- α-VIr [Cmmm], (100) surface, 5.8 Å film: HSE06 calculated electronic band gap 0.00 eV
- RuRhPt₂Co₂Al₆ [I4mm, tetragonal]: WC calculated electronic band gap 0.00 eV
- HfTa₂WC₄ [Cm, monoclinic]: PBEsol calculated electronic band gap 0.00 eV
- SrAuP [P2₁3, cubic], (110) surface plane, film thickness 9.3 Å: HLE16 calculated electronic band gap 1.31 eV
- ScPtAl [Pnma], (001) surface, 7.5 Å film: HSE12s+SOC calculated electronic band gap 0.00 eV
- Li2O [Pnma]: WC calculated electronic band gap 5.71 eV [measured: Li2O (Fm-3m): band gap = 8.0 eV]
- CdSnGe2O6 [C2/c]: r2SCAN calculated electronic band gap 1.50 eV
- Ba₄CuZn [P4/mmm, tetragonal]: mBEEF calculated electronic band gap 0.00 eV
- YGaGe [P3m1, trigonal], (112̄0) surface plane, film thickness 10.3 Å: HSE06 calculated electronic band gap 0.00 eV
- Cd₃Zn₂Se₂Te₃ [Imm2, orthorhombic]: HISS calculated electronic band gap 1.79 eV
- Al4PAs2Sb [I-42m], (100) surface, 8.6 Å film: PBEsol+D3(BJ) (remark: doubtful: the gap is so narrow that the bands may be crossed or inverted) calculated electronic band gap 0.06 eV
- LaAg₂Sn [P6₃/mmc, hexagonal]: SOGGA calculated electronic band gap 0.00 eV